With r2SCAN+rVV10, we obtain for ZnBeI4 (Pnma) a B_0 of 14 GPa.
With r²SCAN, we obtain for B6 Sc1 Ti2 (R-3m) a B_0 of 237 GPa.
Calculations on Co4 Fe3 Ge1 (P4/mmm) with r²SCAN yield a B_0 of 200 GPa.
With r²SCAN, we obtain for Co1 Ga1 Hf1 (P-62m) a B_0 of 156 GPa.
Calculations on Ca1 O6 V2 (C2/m) with r2SCAN+U yield a B_0 of 34 GPa. Measurements on Ca1 O6 V2 (C2/m) find a bulk modulus of 49.1 GPa (powder, high-pressure synchrotron X-ray diffraction).
With r²SCAN, we obtain for Na2BaNiAl20TiO35 (P-1) a B_0 of 170 GPa.
Calculations on Hf3 Lu2 N6 (C2/m) with r²SCAN yield a B_0 of 191 GPa.
Calculations on In2 Li1 Ni1 (Fm-3m) with r2SCAN+rVV10 yield a B_0 of 89 GPa.
Calculations on La3GeTe2 (Fddd) with r2SCAN+D4 yield a B_0 of 58 GPa.
Calculations on CsRu2Sb2 (I4/mmm) with r²SCAN yield a B_0 of 37 GPa.
With r²SCAN, we obtain for Ag1 O2 Pd1 (Pmmm) a B_0 of 136 GPa.
With r²SCAN, we obtain for Ti2TaMo2Ru2 (Pnma) a B_0 of 238 GPa.
With r²SCAN, we obtain for LaYTeO6 (P212121) a B_0 of 128 GPa.
Calculations on O8 P1 V1 Y2 (I-4m2) with r²SCAN yield a B_0 of 142 GPa.
Calculations on VO(AsO4) (P4/n) with r²SCAN yield a B_0 of 42 GPa.
Calculations on H1 Nb3 S6 Tl2 (P6₃/mcm) with r²SCAN yield a B_0 of 54 GPa.
With r²SCAN, we obtain for Cu2 Th1 Zn3 (P6/mmm) a B_0 of 114 GPa.
Calculations on Cs1 Ge10 Sb10 Ti10 (I4/mmm) with r2SCAN+rVV10 yield a B_0 of 91 GPa.
With r2SCAN+rVV10, we obtain for Cd4TeS3 (R3m) a B_0 of 56 GPa.
Calculations on Cu3 H1 Rh1 (P6₃mc) with r²SCAN yield a B_0 of 179 GPa.
Calculations on BiRu2O6 (P-31m) with r²SCAN yield a B_0 of 145 GPa.
Calculations on YNiF5 (C2/c) with r2SCAN+U yield a B_0 of 100 GPa.
With r2SCAN+rVV10, we obtain for Mg4 S1 Te3 (Pmm2) a B_0 of 43 GPa.
Calculations on Ac2 Au1 Pd5 (P4/mmm) with r²SCAN yield a B_0 of 106 GPa.
Calculations on Ba1 C3 Sr1 (P-1) with r2SCAN+rVV10 yield a B_0 of 58 GPa.
With r2SCAN+rVV10, we obtain for F8 Ge3 (P2₁/c) a B_0 of 31 GPa.
Calculations on AgNb3F18 (R-3) with r2SCAN+rVV10 yield a B_0 of 22 GPa.
With r2SCAN+rVV10, we obtain for In31 Mo1 S8 Se40 (P1) a B_0 of 43 GPa.
With GGA-PBEsol, we obtain for As1 P3 Ta3 V1 (Pmm2) a B_0 of 204 GPa.
With r²SCAN, we obtain for Cd15 Pd1 Te15 (Pmn2₁) a B_0 of 41 GPa.
With r²SCAN, we obtain for Bi1 K1 O2 (C2/c) a B_0 of 33 GPa.
With r²SCAN, we obtain for In1 O10 Tl3 Zr2 (P-1) a B_0 of 146 GPa.